DFT results

CsCl-type IrGa in Pm-3m was studied in DFT-PBE, where its cell volume per atom equals 14.3 Å3/atom. Experiment gives it a volume of 13.55 Å³/atom (diffraction).
Within PET-OMat-S (machine-learned potential), delafossite GaCuO₂ is found to have a cell volume per atom of 11.4 Å3/atom. Measurements on it find a volume of 11.32 Å³/atom (diffraction).
Within GFN1-xTB (tight binding), graphite (C) in P63/mmc (+2.4% biaxial strain in the (0001) plane) is found to have a cell volume per atom of 8.9 Å3/atom. When unstrained C (P63/mmc) is measured, the volume is 8.82 Å³/atom (diffraction).
Within vdW-DF, PbF2 in Fm-3m is found to have a cell volume per atom of 18.3 Å3/atom. In the lab, it shows a volume of 17.46 Å³/atom (diffraction).